DFT results

Crystal	Space group	Case	Method	Result	experiment
ScNbSi2	#11	-	r2SCAN meta-GGA	modulus of rigidity (G) 94 GPa; Young's modulus of elasticity 232 GPa	-
Pt7GaO15F	#146	-	B3LYP	net magnetic moment μ 0.00 μ_B/atom	-
ordered Zr0.5Ti0.5N	#194	-	r2SCAN meta-GGA	enthalpy of formation -1.89 eV per atom	-
Sc6Nb3C8	#1	-	r2SCAN meta-GGA	modulus of rigidity (G) 129 GPa; Young's modulus of elasticity 307 GPa	-
Ba3Sr3Be2O8	#1	-	r2SCAN meta-GGA	net magnetic moment μ 0.00 μ_B/atom	-
pirquitasite (Ag2ZnSnS4)	#82	(100) face	the study of adsorption in HSE06 (starting from r2SCAN+rVV10's structures)	O adsorption energy (HSE06) 1.95 eV; S adsorption energy (HSE06) 0.16 eV; E_ads(O) − E_ads(S) (HSE06) 1.79 eV	-
MgV2O6	#147	-	r2SCANh	V/N 10.2 Å³ per atom	MgV2O6 (C2/m): volume = 11.28 Å³/atom (diffraction)
MgIn2Se4	Imma	-	r2SCAN+rVV10	theoretical electronic band gap 0.61 eV	-